Computed values

HSE06@PBE predicts that a two-dimensional structure of monoclinic HfZrP2Cl2 (space group #6) (1L nanosheet) has a calculated E_gap of 2.82 eV. Experimentally, CdCl2 (R-3m) has a band gap of 6.4 eV (single crystal, near-normal-incidence reflectance). GLLB-SC gives rhombohedral CdCl2 (cadmium chloride) (space group #166) a calculated E_gap of 5.93 eV. GGA-PBEsol gives Cd2Zn2Sn3GeO12 (space group R3) an average volume per atom of 11.8 A^3/atom. GGA-PBEsol gives orthorhombic ordered Sc0.6Al0.4N (space group #71) (remark: doubtful) a one-third of the trace of the high-frequency dielectric tensor of 8.927 and a polarization-averaged long-wavelength refractive index of 2.988. PET-MAD-S 1.6 (machine-learned potential) gives V substituting for W in TaWMoN3 (space group P3m1) (1 in 4) a substitution energy of -2.66 eV. GGA-PBE gives tetragonal Ni8Ag2Cu2Sn3Sb (space group #139) an electronic density of states near the Fermi level (within about 0.4 eV) of 0.541 states/eV per atom. PBE0@PBE gives a (11-20)-oriented surface of rhombohedral K4ZnAs2 (potassium zinc arsenide) (space group #166) (film thickness 8.5 Å) an IP of 3.64 eV. GGA-PBEsol gives a S atom occupying a Cl lattice site in tetragonal Ac2O2BrCl (space group #99) (1-in-4 replacement) a total spin moment per cell of 1 Bohr magnetons and a highest spin moment of any atom of 0.602 Bohr magnetons.